## CdZn₃Se₄ (cadmium zinc selenide) [P6₃mc]
HSE06 hybrid DFT results
calculated band gap: 2.19 eV
measured: CdZn3Se4 (alloy, F-43m): band gap = 2.46 eV (film, 15 K, photoluminescence)

## Li3Mn3Sn2 [P-3m1]
r2SCAN meta-GGA results
calculated band gap: 0.00 eV

## Cs₂BeGeTe₄ [Fddd]
DD-r²SCANH with spin-orbit coupling results
calculated band gap: 2.09 eV

## Pb₂TeS [Pmn2₁]
r2SCAN meta-GGA results
calculated band gap: 0.83 eV

## orthorhombic beryllium silicon nitride
TASK results
calculated band gap: 6.59 eV

## ScHf2TaC4 [R-3m]
r2SCAN meta-GGA results
calculated band gap: 0.00 eV

## Sm₂Hg₂W₃O₁₂(SO₄) [P1]
HSE06 hybrid DFT results
remark: 4f levels left out
calculated band gap: 3.92 eV

## TlAlGe₂O₆ [I4₁/a]
r2SCAN meta-GGA results
calculated band gap: 4.89 eV

## (SOF3)(BF4) [R3]
HSE06+D3 results
calculated band gap: 7.55 eV

## Tm(OH)2Cl [Pnma]
HSE06 hybrid DFT results
remark: 4f levels left out
calculated band gap: 6.31 eV

## indium monoselenide (InSe) [Pbca]
HSE06 hybrid DFT results
calculated band gap: 1.75 eV
measured: InSe (phase not stated): band gap = 1.2 eV

## Sm₂GeO₅ [C2/c]
HSE06 hybrid DFT results
remark: 4f levels left out
calculated band gap: 5.71 eV

## Tl2InGaTe4 [C2/c]
r²SCAN+rVV10 results
calculated band gap: 0.83 eV
measured: Tl2InGaTe4 (alloy, I4/mcm): band gap = 0.85 eV (thermal gap from resistivity and Hall carrier density)

## ilmenite-type LiNbO3 [R-3]
HSEsol results
calculated band gap: 5.60 eV
measured: LiNbO3 (R3c): optical gap = 3.79 eV

## WMoSi₂P₆ [P-3m1]
HSE06 hybrid DFT results
calculated band gap: 0.86 eV

## Ra6TmAc(BO3)6 [R-3]
PBE0 results
remark: 4f levels left out
calculated band gap: 6.32 eV

## Mg₂NbB₆ (magnesium niobium boride) [P6/mmm]
r2SCAN meta-GGA results
calculated band gap: 0.00 eV

## NdClF₂ [R-3m]
rev-vdW-DF2 results
remark: 4f levels left out
calculated band gap: 5.67 eV

## YZr₆N₈ (yttrium zirconium nitride) [Fm-3m]
r2SCAN meta-GGA results
calculated band gap: 0.00 eV

## In₄C₆Te₅ [P-3m1]
HSE06 hybrid DFT results
calculated band gap: 0.00 eV

## Pb₂TiPoO₆ [C2/m]
HSE06 hybrid DFT results
calculated band gap: 2.71 eV

## SiPF7 [P1]
HSE06 hybrid DFT results
calculated band gap: 7.60 eV

## CaAg2Si2 [I4/mmm]
r2SCAN meta-GGA results
calculated band gap: 0.00 eV

## Mg₄Se₃S [P-43m]
HSE06 hybrid DFT results
calculated band gap: 3.72 eV

## zirconium monoarsenide (ZrAs) [Fm-3m]
r2SCAN meta-GGA results
calculated band gap: 0.00 eV
measured: ZrAs (P63/mmc): band gap = 0 eV (metallic, no gap)

## Ca₉Sn₃Si₄O₁₆I₈ [P1]
HSE06 hybrid DFT results
calculated band gap: 4.13 eV

## Hg₃TaW₂S₆ (mercury tantalum tungsten sulfide) [P-62m]
r²SCAN+rVV10 results
calculated band gap: 0.00 eV

## CsRbCdSnTe4 [Fdd2]
HSE06 hybrid DFT results
calculated band gap: 1.61 eV

## PtSiS [Pca2₁]
HSE06 hybrid DFT results
calculated band gap: 1.88 eV

## Y2Sc2Te3Se2S2 [P2/m]
r2SCAN meta-GGA results
calculated band gap: 0.12 eV

## silver nitrate phase II
HSE06+D3 results
calculated band gap: 3.86 eV

## Cs5GeSbAs2 [Pnma]
HSE06 hybrid DFT results
calculated band gap: 0.93 eV